- TaCuZn2 in P4mm, (110) surface, 7.9 Å film: PBEsol E_vac − EF 4.44 eV
- PbHfCa2O6 in P21/c, No. 14, (010) slab, 5.8-Å-thick slab: HSE06 calculated Eg^dir 3.356 eV
- CaTi2O4-type Cr2FeO4, neutral Cr on the Fe site (CrFe), supercell of 42 atoms: GW (G0W0 from r²SCAN) (remark: doubtful) calculated maximum gap around the Fermi energy 1.127 eV [experimental value: undoped Cr2FeO4 (Fddd): band gap 2.5 eV (single crystal, 10 K, optical conductivity onset from reflectivity)]
- chalcopyrite MgGeP2: PBEsol+D3 calculated maximum gap around the Fermi energy 1.399 eV, calculated energy separation between the highest filled and lowest empty states 1.399 eV [experimental value: MgGeP2 (sphalerite, F-43m): band gap 2.0 eV]
- La2Mn5B4 in Fmmm: PBEsol volume 12.7 Å3/atom
- Sn2Ga2Au5 in P-1, No. 2: r²SCAN+SOC average DOS within approximately ±0.4 eV of the Fermi level 0.324 states/eV per atom
- HfPdNiAl in P-6m2, (11-20) surface, 8.3 Å film: HISS E_vac − EF 4.40 eV
- Sr2Pd3P3 in Immm: PBEsol bulk modulus K 105 GPa
- SnPd5Si in P4/mmm, No. 123, neutral vacant Pd site (VPd) (12-fold site), 28-atom supercell, referenced to the pure elements: r2SCAN ΔEf 1.18 eV
- Rh3Si in I4/mcm, No. 140, (101) slab, 4.3-Å-thick slab: HSE06 E_vac − EF 4.86 eV
- Ga2NbTa2 in P4/mbm, No. 127, (100) slab, 3.4-Å-thick slab: BEEF-vdW average DOS within approximately ±0.2 eV of the Fermi level 0.981 states/eV per atom
- GaLa in Cmcm, No. 63: r2SCAN heat of formation -0.64 eV per atom